Calculated properties

Experiment gives LuIr2 (Fd-3m) a = 7.46 Å (diffraction). Within DFT (LDA), LuIr2 in Fd-3m is found to have a length of lattice vector a of 7.373 angstrom.

In experiments on CdS (P63mc), a = 4.136, c = 6.714 Å. Within RPBE, wurtzite CdS in P6_3mc, #186 is found to have a length of lattice vector a of 4.254 angstrom and a lattice parameter c of 6.919 angstrom.

Measurements on As (R-3m) find a = 3.76, c = 10.555 Å (arsenic structure, 299 K, X-ray diffraction). gray As in R-3m, #166 was studied in DFT-PBEsol, where its length of lattice vector a equals 3.781 angstrom and its lattice parameter c equals 10.134 angstrom.

Experiment gives Ni2VGa (Fm-3m) a = 5.806 Å (diffraction). Within r²SCAN+D4, Ni2VGa in Fm-3m, #225 is found to have a length of lattice vector a of 5.724 angstrom.

As measured, LaAl2 (Fd-3m) has a = 8.18 Å (C15 (Cu2Mg type), diffraction). MgCu2-type LaAl2 was studied in MS2, where its length of lattice vector a equals 8.078 angstrom.

In experiments on Cs2SnBr6 (Fm-3m), a = 10.79 Å (J1_1 (K2PtCl6 type), diffraction). Within DFT-PBE, vacancy-ordered double perovskite Cs2SnBr6 in Fm-3m, #225 is found to have a length of lattice vector a of 11.257 angstrom.

In experiments on MoO2 (P21/c), a = 4.86, c = 2.79 Å (distorted rutile, rutile-type tetragonal cell of distorted structure, on the paper's own axes). Within DFT-PBEsol, distorted rutile MoO2 is found to have a length of lattice vector a of 5.531 angstrom, a lattice parameter b of 4.857 angstrom, a lattice parameter c of 5.616 angstrom and a unit cell parameter beta of 120.32 degrees.

As measured, Pd2Ge (P-62m) has a = 6.67 Å (C22). Within r²SCANh, Fe2P-type Pd2Ge is found to have a length of lattice vector a of 6.635 angstrom and a lattice parameter c of 3.521 angstrom.

Hg7InS6Cl5 in P-1, #2 was studied in vdW-DF-cx, where its length of lattice vector a equals 7.422 angstrom, its lattice parameter b equals 10.402 angstrom, its lattice parameter c equals 13.733 angstrom, its unit-cell parameter α equals 108.91 degrees, its unit cell parameter beta equals 105.28 degrees and its interaxial angle gamma equals 93.41 degrees.

In experiments on MnFe2O4 (Fd-3m), a = 8.499 Å (jacobsite, spinel, 298 K, X-ray diffraction). spinel MnFe2O4 in Fd-3m was studied in LAK, where its length of lattice vector a equals 8.560 angstrom.

In experiments on CoCO3 (R-3c), a = 4.658, c = 14.958 Å (calcite type (cobalticalcite), 299 K, X-ray diffraction). Within r²SCAN+D3, CoCO3 in R-3c (remark: D3 may have made this false) is found to have a length of lattice vector a of 4.646 angstrom and a lattice parameter c of 14.716 angstrom.

topaz-OH (Al2SiO4(OH)2) in Pnma, #62 was studied in r²SCAN0, where its length of lattice vector a equals 8.902 angstrom, its lattice parameter b equals 8.471 angstrom and its lattice parameter c equals 4.643 angstrom.

In the lab, ErPdSb (F-43m) shows a = 6.472 Å (single crystal, single-crystal X-ray diffraction). MgAgAs-type ErPdSb was studied in rev-vdW-DF2, where its length of lattice vector a equals 6.518 angstrom.

Ba3Sr2Ti5O15 in C2/m was studied in vdW-DF3-opt2, where its length of lattice vector a equals 16.777 angstrom, its lattice parameter b equals 5.598 angstrom, its lattice parameter c equals 6.855 angstrom and its unit cell parameter beta equals 105.80 degrees.

When V3Sn (Pm-3n) is measured, a = 4.98 Å (diffraction). Within RPBE, A15 V3Sn is found to have a length of lattice vector a of 5.000 angstrom.

KB3O5 in P2_1/c, #14 was studied in HSEsol, where its length of lattice vector a equals 9.280 angstrom, its lattice parameter b equals 6.626 angstrom, its lattice parameter c equals 21.020 angstrom and its unit cell parameter beta equals 94.18 degrees.

Within revPBE+D3, Rb2In2(Te4O10)(TeO3)2 in P-1, #2 is found to have a length of lattice vector a of 5.807 angstrom, a lattice parameter b of 7.642 angstrom, a lattice parameter c of 11.178 angstrom, a unit-cell parameter α of 79.68 degrees, a unit cell parameter beta of 89.43 degrees and an interaxial angle gamma of 69.45 degrees.

In the lab, EuIn2As2 (P63/mmc) shows a = 4.207, c = 17.889 Å (90 K, diffraction). Within DFT-PBE, EuIn2As2 in P6_3/mmc, #194 is found to have a length of lattice vector a of 4.282 angstrom and a lattice parameter c of 17.959 angstrom.

As measured, ThN (Fm-3m) has a = 5.159 Å (NaCl type, 298 K, melted, up to 1.2% oxygen impurity, Debye-Scherrer X-ray diffraction). Within AM05, rock-salt ThN is found to have a length of lattice vector a of 5.123 angstrom.

As measured, K2Hg(CN)4 (Fd-3m) has a = 12.79 Å (H1_1 (spinel type), diffraction). K2Hg(CN)4 in Fd-3m, #227 was studied in r²SCAN+D4, where its length of lattice vector a equals 12.775 angstrom.

Measurements on ScAg2 (I4/mmm) find a = 3.519, c = 8.992 Å (MoSi2 type). Within LAK, ScAg2 in I4/mmm is found to have a length of lattice vector a of 3.601 angstrom and a lattice parameter c of 9.223 angstrom.

In the lab, TiAl (tetragonal P4/mmm) shows a = 2.826, c = 4.074 Å (phase in multiphase Dy-doped Ti-Al alloy, XRD Rietveld refinement). Within vdW-DF-cx, gamma-TiAl in P4/mmm is found to have a length of lattice vector a of 2.801 angstrom and a lattice parameter c of 4.054 angstrom.

Experimentally, TiCr2 (P63/mmc) has a = 4.931, c = 7.961 Å (β, C14, MgZn2 type). Within revTPSS, C14 TiCr2 is found to have a length of lattice vector a of 4.837 angstrom and a lattice parameter c of 7.766 angstrom.

Within DFT-PBEsol, olivine-type Mg2GeSe4 is found to have a length of lattice vector a of 13.419 angstrom, a lattice parameter b of 7.824 angstrom and a lattice parameter c of 6.309 angstrom.

Experiment gives CsPbI3 (Pnma) a = 10.45, b = 4.796, c = 17.76 Å (single crystal, 295 K, single-crystal X-ray diffraction, on the paper's own axes). Within vdW-DF-cx, γ-CsPbI3 in Pnma, #62 is found to have a length of lattice vector a of 9.064 angstrom, a lattice parameter b of 12.463 angstrom and a lattice parameter c of 8.200 angstrom.

Tl4Nb2S11 in P-1, #2 was studied in vdW-DF3-opt2, where its length of lattice vector a equals 7.720 angstrom, its lattice parameter b equals 8.814 angstrom, its lattice parameter c equals 13.256 angstrom, its unit-cell parameter α equals 72.94 degrees, its unit cell parameter beta equals 88.58 degrees and its interaxial angle gamma equals 86.12 degrees.

In the lab, LaAu (Pnma) shows a = 7.605 Å (single crystal, 295 K, single-crystal X-ray diffraction, on the paper's own axes). Within r²SCAN0, LaAu in Pnma is found to have a length of lattice vector a of 7.717 angstrom, a lattice parameter b of 4.956 angstrom and a lattice parameter c of 5.808 angstrom.

Experiment gives CsYZnSe3 (Cmcm) a = 4.141, b = 15.815, c = 10.928 Å (153 K, diffraction, on the paper's own axes). CsYZnSe3 in Cmcm, #63 was studied in RPBE, where its length of lattice vector a equals 4.250 angstrom, its lattice parameter b equals 16.787 angstrom and its lattice parameter c equals 11.189 angstrom.

When Cs2Ag2TiS4 (P42/mcm) is measured, a = 6.024, c = 13.566 Å (153 K, diffraction). Cs2Ag2TiS4 in P4_2/mcm, #132 was studied in DFT-r2SCAN, where its length of lattice vector a equals 6.058 angstrom and its lattice parameter c equals 13.796 angstrom.

In experiments on LiCl (Fm-3m), a = 5.13 Å (cF8). Within RPBE, rock-salt LiCl is found to have a length of lattice vector a of 5.259 angstrom.

In experiments on CuMnO2 (C2/m), a = 5.592, b = 2.883, c = 5.892 Å (on the paper's own axes). Within DFT-PBEsol, CuMnO2 in C2/m, #12 is found to have a length of lattice vector a of 5.517 angstrom, a lattice parameter b of 2.842 angstrom, a lattice parameter c of 5.864 angstrom and a unit cell parameter beta of 103.68 degrees.

Within HSE06+D3, NaYbP2S6 in P-1, #2 is found to have a length of lattice vector a of 6.704 angstrom, a lattice parameter b of 6.913 angstrom, a lattice parameter c of 8.959 angstrom, a unit-cell parameter α of 87.74 degrees, a unit cell parameter beta of 87.61 degrees and an interaxial angle gamma of 88.24 degrees.